DFT results

[HSE06] Fe3Sn (Pm-3n): near-Fermi-level density of states (DOS, window half-width ≈ 0.2 eV) = 0.246 states/eV per atom, spin polarization near the Fermi level = -45.37 %, highest spin magnetic moment among all atomic sites = 2.987 μ_B; vs measured: Fe3Sn (P63/mmc): ordered moment 2.27 μB (single crystal, for Fe, 2 K, SQUID saturation magnetisation per Fe)
[TASK] CuSnSb2 (I-42d), (001) plane strained biaxially by +1.5%: near-Fermi-level density of states (DOS, window half-width ≈ 0.2 eV) = 0.479 states/eV per atom
[PBEsol] Sr4AuZn3 (Pmm2): near-Fermi-level density of states (DOS, window half-width ≈ 0.2 eV) = 0.771 states/eV per atom, isotropic shear modulus μ (Hill approximation) = 12.47 GPa, polycrystalline Young's modulus (Hill) = 32.87 GPa, νH = 0.317, vL (polycrystal) = 2.990 km s⁻¹, vt (polycrystal) = 1.547 km s⁻¹
[PBEsol] SnCd3SSe3 (I4mm): near-Fermi-level density of states (DOS, window half-width ≈ 0.2 eV) = 0.176 states/eV per atom
[PBEsol+SOC] Hf5MoIr4 (P4/mmm): near-Fermi-level density of states (DOS, window half-width ≈ 0.2 eV) = 0.621 states/eV per atom
[LDA] TiGa7 (Fm-3m), +1% biaxial strain in (001), no Poisson relaxation: near-Fermi-level density of states (DOS, window half-width ≈ 0.2 eV) = 0.552 states/eV per atom
[PBEsol] FeIr6Cu (P4/mmm), same cell size and shape as FePt6Cu: near-Fermi-level density of states (DOS, window half-width ≈ 0.2 eV) = 1.380 states/eV per atom, spin polarization near the Fermi level = 17.70 %, highest spin magnetic moment among all atomic sites = 2.571 μ_B, element-resolved orbital moment for the most magnetic element = 0.122 μ_B
[PBEsol] Ba3LaZn4 (P4/mmm): near-Fermi-level density of states (DOS, window half-width ≈ 0.2 eV) = 0.802 states/eV per atom